Calculated properties

At the HSE06+D3 level, TlYSe2 [No. 227] shows an average volume per atom of 27.5 A^3/atom.
As measured, SiC (R3m) has a volume of 10.34 Å³/atom (diffraction). According to HSE06 hybrid DFT, SiC [No. 61] has an average volume per atom of 10.4 A^3/atom.
At the r2SCAN meta-GGA level, Sc3Zr5N8 [R-3m] shows an average volume per atom of 11.8 A^3/atom.
According to r2SCAN+rVV10, Cd2RuCl6 [R-3] has an average volume per atom of 22.9 A^3/atom.
According to r2SCAN meta-GGA, BaPbO2 [No. 15] has an average volume per atom of 20.1 A^3/atom.
At the r2SCAN meta-GGA level, Zr4NbGe3 [No. 140] shows an average volume per atom of 18.9 A^3/atom.
At the r2SCAN meta-GGA level, Lu2MgSiC [Cmcm] shows an average volume per atom of 18.8 A^3/atom.
Experiment gives ZnCN2 (I-42d) a volume of 13.16 Å³/atom (293 K, diffraction). According to HSE06 hybrid DFT, ZnCN2 [No. 122] has an average volume per atom of 13.4 A^3/atom.